Simulation summary

According to RPBE, InScAl2O6 (I-42m) has an average volume per atom of 10.2 A^3/atom.
According to EAM (force field), Ta₂Zr (I4/mmm) has an average volume per atom of 19.4 A^3/atom.
At the MACE-MPA-0 (machine-learned potential) level, CdMgO₄Zn₂ (Imm2) (remark: doubtful: it relaxed to a cell whose proportions differ from the given one's by over 8%) shows an average volume per atom of 11.5 A^3/atom.
At the DFT (LDA) level, AlSn₂ (I4/mmm) shows an average volume per atom of 22.9 A^3/atom.
At the DFT (r2SCAN) level, Ba₂O₆SbTa (P4/mmm) (under 8 GPa) shows an average volume per atom of 14.3 A^3/atom.
At the SevenNet-0 (machine-learned potential) level, BiNbO₆Sr₂ (Pmm2) (under 12 GPa) shows an average volume per atom of 14.7 A^3/atom.
According to PET-OMat-S (machine-learned potential), AuCoCu₂Sn₄ (P3m1) (uniaxial [112̄0] strain of -3%) has an average volume per atom of 19.5 A^3/atom.
As measured, HfO4Si (I41/amd) at ambient pressure has a volume of 10.73 Å³/atom (diffraction). According to DFT (PBEsol), HfO₄Si (Pmmm) (under 5 GPa) has an average volume per atom of 10.1 A^3/atom.
According to DFT (PBEsol), GeO₄Ti (Pmn2₁) has an average volume per atom of 9.9 A^3/atom.
According to PET-OMAD-S (machine-learned potential), AsGaInP (R3m) has an average volume per atom of 24.1 A^3/atom.
At the rigid-ion Morse (force field) level, O₈Si₂SnTi (P3) (P3 atomic arrangement with 25% mixed pairs) shows an average volume per atom of 19.5 A^3/atom.
At the MEAM (force field) level, Mn2CoNi (Pmmm) (+0.75% biaxial strain in the (100) plane) shows an average volume per atom of 11.6 A^3/atom.
Measurements on SSn (Fm-3m) find a volume of 24.39 Å³/atom (diffraction). According to DFT (LDA), NaCl-type SSn has an average volume per atom of 23.2 A^3/atom.
According to MACE-MPA-0 (machine-learned potential), NbO₄Ti (Cmmm) has an average volume per atom of 11.5 A^3/atom.
At the PET-OMat-S (machine-learned potential) level, CuK₅Sb₂ (R3̄m) (+2.4% biaxial strain parallel to (0001)) shows an average volume per atom of 38.4 A^3/atom.
According to DFT (r2SCAN), Au₃RbS₂ (C2/m) (uniaxial [010] strain of -2.25%) has an average volume per atom of 27.6 A^3/atom.